First-principles data

Formula; Symmetry; Case; Method; Remark; Result; observed
orthorhombic MgHg₂Se₃ (magnesium mercury selenide); Imm2; (100) slab, 8.6-Å-thick slab; DFT-LDA; -; calculated band gap 1.06 eV; -
NiAu7; Fm-3m; neutral Ni vacancy, 32-atom cell; HISS; doubtful: the average over energy may be far from the value at the Fermi level itself, and can even change the other way; density of states within about 0.4 eV of the Fermi level 0.265 states/eV per atom; -
monoclinic Au-Cu-Zn compound Au₄Cu₅Zn(110) surface; C2/m; 11.2-Å-thick slab; HSE06 hybrid DFT; -; calculated band gap 0.00 eV; -
orthorhombic Ti-Ni-Cu compound TiNi₂Cu(100) surface; Pmmn; 6.3-Å-thick slab; r2SCAN meta-GGA; -; calculated band gap 0.00 eV; -
ZnAlGaSiAs4; I-4; -; DFT (PBEsol); -; formation energy -0.27 eV/atom; -
orthorhombic Al₁₀Ge₂O₁₉; Cmc2₁; -; HSE06 hybrid DFT; -; "calculated widest gap near the Fermi level 4.195 eV; calculated gap between filled and empty levels 4.195 eV"; -
orthorhombic B₅P₂As₂Sb; Imm2; -; DFT (PBEsol); -; "calculated widest gap near the Fermi level 0.331 eV; calculated gap between filled and empty levels 0.331 eV"; -
rhombohedral PdPt₃Se₈ (palladium platinum selenide); R-3; -; DFT-LDA; -; formation energy -0.27 eV/atom; -
rhombohedral Au₁₂InSi (gold indium silicide); R-3; -; DFT (PBEsol); -; "density 17.18 g/cm³; mean distance to the nearest neighbour 2.642 Å; lattice constant a 11.86 Å; lattice constant c 5.965 Å; mean distance from Si to its 8 nearest neighbours 2.605 Å; mean distance from In to its 8 nearest neighbours 2.908 Å"; -
trigonal Ru-Pt-Ni compound Ru₃Pt₂Ni(11-20) surface; P3m1; 4.1-Å-thick slab; SevenNet-l3i5 (machine-learned potential); -; surface energy 2.12 J/m2; -
FeCo3Ge; Cmcm; (001) surface, 7.9 Å film; HSE06 hybrid DFT; -; magnetic moment 1.65 μB/atom; -
cubic Cr₃Ge (chromium germanide); Pm-3n; -; HISS; -; density of states within about 0.4 eV of the Fermi level 0.503 states/eV per atom; -
tetragonal PrRuGe (praseodymium ruthenium germanide); P4/nmm; -; PBEsol+SOC; -; magnetic moment 0.74 μB/atom; -
trigonal Ti₆N₂O(10-10) surface; P-31m; 17.8-Å-thick slab; HISS; -; work function 2.89 eV; -
triclinic TaNb₃As₂P₂; P1; tungsten substituting for niobium (W_Nb) (next to 2 As and 4 P), 1-in-9 replacement; PET-OMat-S (machine-learned potential); -; substitution energy 1.38 eV; -
monoclinic KH₃Cu₂P₂O₈F₂; C2/m; neutral hydrogen-site vacancy (V_H) (1-fold site), 36-atom cell, μi = μi(pure element); DFT-LDA; doubtful: it includes the strain energy of another functional's geometry; formation energy 1.84 eV; -
kesterite-type Cu₂ZnGeS₄; -; rhodium substituting for copper (Rh_Cu) (site 1 of 2), 1-in-10 replacement; r²SCAN+D3(BJ); -; "net spin moment of the cell 2 μB; largest spin moment on one atom 1.135 μB"; -
tetragonal MgIn₂Se₄ (magnesium indium selenide); P-42m; -; LAK; -; "calculated widest gap near the Fermi level 1.961 eV; calculated gap between filled and empty levels 1.961 eV"; -
rhombohedral CsKOs₂F₁₂ (cesium potassium osmium fluoride); R-3m; -; DFT (PBEsol); -; calculated band gap 1.21 eV; -
Mo₂GaC MAX phase; P6₃/mmc; -; r2SCAN meta-GGA; -; "lattice constant a 3.056 Å; lattice constant c 13.09 Å"; a = 3.01, c = 13.18 Å (powder)
Ga2PAs; P-1; -; PET-OMat-S (machine-learned potential); -; volume 18.5 Å³/atom; -
Al2PAs; P1; -; DD-RSH-CAM; -; "calculated widest gap near the Fermi level 2.448 eV; calculated gap between filled and empty levels 2.448 eV"; -
hexagonal CrB₂ (chromium boride); P6₃/mmc; neutral chromium-on-boron antisite (Cr_B) (site 2 of 3), supercell of 48 atoms; r²SCAN+rVV10; -; density of states within about 0.4 eV of the Fermi level 0.358 states/eV per atom; -
La-Ag-Al compound La₃Ag₂Al₄; -; slab cut parallel to the (001) plane, slab thickness of about 8 Å, indexed in the ordered cell, Al atoms nearest the surface replaced with In; GAM; -; calculated band gap 0.00 eV; -
Zr2Pt3Se10; P-3m1; neutral Zr vacancy, 45-atom cell; r²SCAN+D3(BJ); -; density of states within about 0.4 eV of the Fermi level 0.297 states/eV per atom; -
triclinic HfTiS₄ (hafnium titanium sulfide); P-1; -; HSE06+D3; -; calculated band gap 1.12 eV; -
tetragonal Zr-Au-In compound Zr₄AuIn₃(110) surface; P4/mmm; 11.0-Å-thick slab; r²SCAN+D3(BJ); -; surface energy 1.67 J/m2; -
monoclinic AgAuTa₂S₆ (silver gold tantalum sulfide); C2/m; -; MACE-MPA-0 (machine-learned potential); -; "transverse speed of sound in a polycrystal 1.922 km/s; elastic Debye temperature 240.8 K"; -
trigonal Sn₂Pt₃SSe₉; P3m1; neutral selenium-site vacancy (V_Se) (site 7 of 9), 45-atom cell, μi = μi(pure element); r²SCAN+rVV10; doubtful: it includes the strain energy of another functional's geometry; formation energy 1.52 eV; -
cubic Co₄AgSe₈ (cobalt silver selenide); F-43m; (001) slab, 5.0-Å-thick slab; DFT (PBEsol); -; surface energy 0.39 J/m2; -
Ru2IrCo2; R3m; -; r2SCAN meta-GGA; doubtful; "elastic constant C44 113.7 GPa; Poisson's ratio (Hill average) 0.244"; -
Zr5AlSn3; P63/mcm; Pb substituting for Al, 1 in 4; r²SCAN+SOC; -; density of states within about 0.4 eV of the Fermi level 0.603 states/eV per atom; -